DFT results

KMgAs (P4/nmm, #129), +1.5% biaxial strain in the (100) plane; HSE06@PBE; calculated smallest direct gap 1.642 eV
K3LaBr6 (Fm-3m); vdW-DF-cx; volume 42.4 Å³ per atom
ordered NaBiS1.5Se0.5 (Imm2, #44), -3.6% uniaxial strain along [010]; HSE06@PBE; calculated band gap 0.86 eV
Ag7In3 (P3m1, #156), +1.6% uniaxial strain along [0001]; GGA-PBE; density of states within about 0.2 eV of the Fermi level 0.341 states/eV per atom
body-centered cubic elemental rubidium; r²SCAN; volume 94.9 Å³ per atom [measured: volume = 88.23 Å³/atom (77 K, diffraction)]
bcc elemental magnesium; PET-OMat-S (machine-learned potential); volume 22.6 Å³ per atom [measured: Mg (P63/mmc): volume = 23.24 Å³/atom (diffraction)]
D019 Ti3Ga (P63/mmc), -0.75% biaxial strain in the (0001) plane; r²SCAN; lowest optical phonon at the zone centre (negative if imaginary) 145.7 cm⁻¹
ordered Ga0.2Al0.8Sb (Imm2, #44); GGA-PBEsol; mean electron effective mass 0.16 electron masses
ordered Ba0.5Ca0.5TiO3 (P4/mmm, #123), on the lattice of BaSrTi2O6; GGA-PBEsol; mean distance to the nearest neighbour 2.109 Å; mean distance from the Ca site to its 12 nearest neighbours 2.732 Å
In2B3As5 (Fmm2, #42), at 0.5 GPa; rev-vdW-DF2 (remark: doubtful); lattice constant a 5.842 Å; lattice constant b 18.84 Å; mean distance to the nearest neighbour 2.137 Å
gold sesquioxide (Fdd2, #43); HSE06@PBE; calculated band gap 2.42 eV
SiO2 (P6322), +2.4% biaxial strain in the (0001) plane; GGA-PBEsol (remark: doubtful); hole mass (harmonic mean over directions) 1.643 m_e